{"formula": "Mn2TeSe", "sg": "R-3m", "xc": "PBEsol", "volume [A^3/atom]": 20.4}
{"formula": "In2GaAl3N6", "sg": "Cm", "case": "-0.8% uniaxial strain along [010]", "xc": "PBEsol", "volume [A^3/atom]": 12.1}
{"formula": "wurtzite BN", "case": "+2% strain applied along the [0001] axis", "xc": "SevenNet-l3i5 (machine-learned potential)", "volume [A^3/atom]": 6.1, "measured": "unstrained BN (F-43m): volume 5.91 Å³/atom (diffraction)"}
{"formula": "Ni₂AlSe₂", "sg": "No. 139", "xc": "PBE", "volume [A^3/atom]": 17.7}
{"formula": "CuSbBr₄", "sg": "No. 10", "case": "pressurized to 4 GPa", "xc": "SevenNet-l3i5 (machine-learned potential)", "volume [A^3/atom]": 26.3}
{"formula": "WHfTe₄", "sg": "No. 156", "case": "pressurized to 6 GPa", "xc": "optB86b-vdW", "volume [A^3/atom]": 24.4}
{"formula": "NbSi₂C₃", "sg": "No. 119", "xc": "r²SCAN", "volume [A^3/atom]": 11.7}
{"formula": "ordered Ta₀.₅Nb₀.₅N", "sg": "No. 44", "case": "(001)-plane biaxial strain: +0.8%", "xc": "PBEsol", "volume [A^3/atom]": 10.8}
{"formula": "LaCuOS", "sg": "No. 129", "case": "(001)-plane biaxial strain: -2%", "xc": "PET-OMAD-S (machine-learned potential)", "volume [A^3/atom]": 16.0, "measured": "unstrained LaCuOS (P4/nmm): volume 17.00 Å³/atom (diffraction)"}
{"formula": "Bi₂RuFeO₆", "sg": "No. 146", "xc": "PBEsol", "volume [A^3/atom]": 12.1}
{"formula": "NaZn₂Ge₂", "sg": "No. 139", "case": "+2% strain applied along the [001] axis", "xc": "r²SCAN", "volume [A^3/atom]": 19.0}
{"formula": "CdInS₂Br", "sg": "No. 12", "xc": "PET-OMAD-S (machine-learned potential)", "volume [A^3/atom]": 23.8}
{"formula": "Y₂AlGaO₆", "sg": "No. 146", "xc": "MACE-MPA-0 (machine-learned potential)", "volume [A^3/atom]": 11.0}
{"formula": "WSSe", "sg": "No. 8", "case": "(100)-plane biaxial strain: +0.8%", "xc": "GFN1-xTB (tight binding)", "volume [A^3/atom]": 18.1}
{"formula": "InAl₃AsBi₃", "sg": "No. 8", "case": "(001)-plane biaxial strain: +2.4%", "xc": "MACE-MPA-0 (machine-learned potential)", "volume [A^3/atom]": 32.4}
{"formula": "Al3InP4", "sg": "P-43m", "case": "-0.5% uniaxial strain along [001]", "xc": "PET-OMAD-S (machine-learned potential)", "volume [A^3/atom]": 21.5}